Q: What does DFT (PBE) give for ZrSiC₂ (P6₃mc)?
A: The calculated VBM–CBM gap is 0.7 eV.

Task: estimate the r2SCAN+rVV10 result for ordered MoSe₁.₅Te₀.₅ (Pmn2₁).
Answer: calculated VBM–CBM gap 0.8 eV
In experiments on MoSe1.5Te0.5 (alloy, P63/mmc), the optical gap is 1.42 eV (1 layer, photoluminescence peak).

Q: What does GW (G0W0@PBE) give for Ge2STe (Cm) (+2.4% uniaxial strain along [100])?
A: The calculated VBM–CBM gap is 0.7 eV.

Task: estimate the DFT (PBE) result for MgAgC₂ (P-6m2) (P = 6 GPa).
Answer: calculated VBM–CBM gap 0.0 eV

Q: What does PBE0@PBE give for Zn8S7Se (P3m1)?
A: The calculated VBM–CBM gap is 3.7 eV.

Q: What does DFT (PBEsol) give for CaPbZr₂O₆ (Pmm2)?
A: The calculated VBM–CBM gap is 3.2 eV.

Q: What does DFT-LDA give for defect chalcopyrite CdGa₂Se₄ (I-4) ((110) biaxial strain, ε = +2%)?
A: The calculated VBM–CBM gap is 1.1 eV.
As measured, unstrained CdGa2Se4 (I-4) has a band gap of 2.43 eV (single crystal, photoelectric measurements).

Q: What does TPSS give for PtIrGe2 (Pmc21) (+1.6% biaxial strain in the (001) plane)?
A: The calculated VBM–CBM gap is 0.0 eV.

Task: estimate the hybrid DFT (HSE06) result for ordered Ta₀.₅Nb₀.₅N (P-6).
Answer: calculated VBM–CBM gap 0.0 eV

Task: estimate the WC result for Cu2PbGeS4 (I-4) (+2.4% biaxial strain in the (001) plane, other dimensions held).
Answer: calculated VBM–CBM gap 0.6 eV
Measurements on unstrained Cu2PbGeS4 (trigonal) find a band gap of 1.55 eV.

Task: estimate the hybrid DFT (HSE06) result for a two-dimensional (2D) nanosheet of VTe₂ (strained +2% along both in-plane axes).
Answer: calculated VBM–CBM gap 0.0 eV

Task: estimate the PBE0 result for GeSi2 (C2/m).
Answer: calculated VBM–CBM gap 1.8 eV

Q: What does HSE06@PBE give for HfZr3S8 (P-42m)?
A: The calculated VBM–CBM gap is 2.1 eV.

Task: estimate the optB88-vdW result for CoAs₂ (Pa-3).
Answer: calculated VBM–CBM gap 0.0 eV
In the lab, CoAs2 (P21/c) shows a band gap of 0.35 eV (thermal gap, approximate).

Q: What does DFT (PBE) give for In2GeSnO7 (Cm)?
A: The calculated VBM–CBM gap is 1.6 eV.

Q: What does PBE+D3(BJ) give for SbSBr (Pnma)?
A: The calculated VBM–CBM gap is 1.6 eV.
As measured, it has an optical gap of 2.22 eV (optical absorption).

Task: estimate the hybrid DFT (HSE06) result for Sn₃Ge₄Si₅ (P3m1) ((0001) biaxial strain, ε = -1.5%).
Answer: calculated VBM–CBM gap 0.0 eV

Task: estimate the LAK result for rock-salt AlAs ((001) biaxial strain, ε = -3%).
Answer: calculated VBM–CBM gap 0.0 eV
Experiment gives unstrained AlAs (F-43m) a band gap of 2.17 eV (298 K).

Q: What does DFT (r2SCAN) give for Hf₂ZrTi₂N₅ (Imm2) ((100) biaxial strain, ε = +1.6%)?
A: The calculated VBM–CBM gap is 0.0 eV.

Q: What does RPBE give for karrooite (MgTi₂O₅) ((001) biaxial strain, ε = +3%)?
A: The calculated VBM–CBM gap is 2.6 eV.
Experiment gives unstrained MgTi2O5 (pseudobrookite, Cmcm) a band gap of 3.4 eV.

Task: estimate the DFT (r2SCAN) result for Be₅ZnO₆ (Cm).
Answer: calculated VBM–CBM gap 5.3 eV

Q: What does GLLB-SC give for Ge6SSe2Te3 (C2)?
A: The calculated VBM–CBM gap is 0.6 eV.

Task: estimate the hybrid DFT (HSE06) result for ordered Ga₀.₂₅In₀.₇₅N (P-43m).
Answer: calculated VBM–CBM gap 0.8 eV

Task: estimate the WC result for Cd₂Sc₂InGaO₈ (C2/m) ((010) biaxial strain, ε = -2%).
Answer: calculated VBM–CBM gap 1.7 eV